According to rev-vdW-DF2, PbMgO2 [No. 99] has a cell parameter a of 3.996 Å and a c-axis lattice parameter of 13.50 Å.
At the LDA level, ordered PtSn0.5Si0.5(100) surface [No. 31] (7.2 Å thick film) (remark: doubtful: it includes the strain energy of another functional's geometry) shows an E_surf of 1.50 J m⁻².
At the PET-OMat-S (machine-learned potential) level, zinc-blende InSb [F-43m] shows an atomic volume of 36.5 Å^3/atom. Experimentally, it has a volume of 33.98 Å³/atom (diffraction).
According to PBEsol, Al2CoIr(110) surface [No. 123] (6.2 Å thick film) has a calculated bandgap energy of 0.00 eV.
According to rSCAN, the neutral P vacancy in AlP [No. 205] (Al-rich limit, 32-atom supercell) (remark: doubtful: it includes the strain energy of another functional's geometry) has a formation energy E_f of 2.49 eV.
According to MACE-MPA-0+D3(BJ) (machine-learned potential), a neutral S vacancy (site 4 of 4) in InGa3S4 [P3m1] (32-atom cell, from the pure elements) has a formation energy E_f of 2.00 eV.
At the LDA level, Li2Ba2CS [No. 187] (remark: doubtful: it includes the strain energy of another functional's geometry) shows a formation energy of -0.46 eV per atom.
At the PBE level, a neutral H interstitial in MoReO6 [No. 99] (32 atoms per supercell) shows a largest atomic shift in the host crystal of 0.466 Å.
According to PET-OMat-S (machine-learned potential), the (100) surface of BiCuSeO [P4/nmm] (3.9 Å film) has an E_surf of 0.34 J m⁻².
According to PBEsol, a (100) film of Al2Ga2P3Cl3 (about 10 Å thick, orientation given in the ordered crystal's axes, with arsenic in place of the outermost phosphorus) has a ⟨dNN⟩ of 2.359 Å, a separation of the outermost nuclei along the surface normal of 8.898 Å and a nearest-neighbour distance from a substitution site to the rest of the slab of 2.434 Å.
According to rSCAN, a sheet of AuLi3H4O4 [No. 8] (2 monolayers) (remark: doubtful) has an EA of 3.65 eV.
According to PBEsol, the (10-10) surface of Ga3Sc2AlN6 [P31m] (9.9 Å film) has an EA of 2.24 eV.
According to r2SCAN, Bi on the Sn site in SnK2As2 [No. 15] (1/6 substitution) has a calculated width of the largest electronic gap close to EF of 0.593 eV and a calculated energy separation between the highest filled and lowest empty states of 0.363 eV.
At the HSE06 level, beta-Si3N4(0001) surface (4.4 Å thick film) shows a calculated Eg (direct) of 2.609 eV. As measured, bulk Si3N4 (γ, spinel, Fd-3m) has a band gap of 5.05 eV.
At the revPBE+D3(BJ) level, Mg3H2Cl4(100) surface [No. 139] (10.9 Å thick film) shows an EA of 3.31 eV.
According to HSE06@PBE, wurtzite CdS(10-10) surface (10.9 Å thick film) has a calculated bandgap energy of 2.30 eV. When bulk CdS (P63mc) is measured, the band gap is 2.4 eV (bulk).